TiTaInC (P-3m1)
functional: r²SCAN
mean atomic volume: 15.3 Å³/atom

Ti6WRh5 (Cmmm)
functional: r²SCAN
mean atomic volume: 14.8 Å³/atom

Cs2CdTiS4 (Fddd)
functional: r²SCAN+rVV10
mean atomic volume: 31.6 Å³/atom

GdYbRh2B2N2 (P4mm)
functional: r²SCAN
mean atomic volume: 12.8 Å³/atom

Ba2Rh3IrGe4 (P-4m2)
functional: r²SCAN
mean atomic volume: 21.4 Å³/atom

C4N4S3 (Pbcn)
functional: r²SCAN+rVV10
mean atomic volume: 15.4 Å³/atom
experiment: volume 16.31 Å³/atom (293 K, diffraction)

NaFe3Cl9 (Cc)
functional: r²SCAN+U+rVV10
mean atomic volume: 27.8 Å³/atom

Cs2RbPuCl6 (P21/c)
functional: r²SCAN+rVV10
mean atomic volume: 36.3 Å³/atom

Y2Cu2Sn (P4/mbm)
functional: r²SCAN
mean atomic volume: 21.0 Å³/atom

TaNi2Pt8 (C2/m)
functional: r²SCAN
mean atomic volume: 14.8 Å³/atom

FeCo3Al4 (P4/mmm)
functional: r²SCAN
mean atomic volume: 11.7 Å³/atom

Sr2AgRuO6 (R3)
functional: r²SCAN
mean atomic volume: 13.2 Å³/atom